{"formula": "β-Li3Sb", "case": "on the lattice of Li3Bi", "xc": "PBE", "ε(0)": 30}
{"formula": "YSc2In2N5", "sg": "R-3m", "xc": "PBEsol", "ε(0)": 45}
{"formula": "wurtzite BeTe", "sg": "P63mc", "case": "+1.5% uniaxial strain along [11-20], other dimensions held", "xc": "PBEsol", "ε(0)": 8}
{"formula": "zinc-blende ZnS", "sg": "F-43m", "case": "+2.4% biaxial strain in the (001) plane", "observed": "unstrained ZnS (F-43m): static permittivity 8.9 (300 K, oscillator fit to infrared reflectivity)", "xc": "PBE", "ε(0)": 10}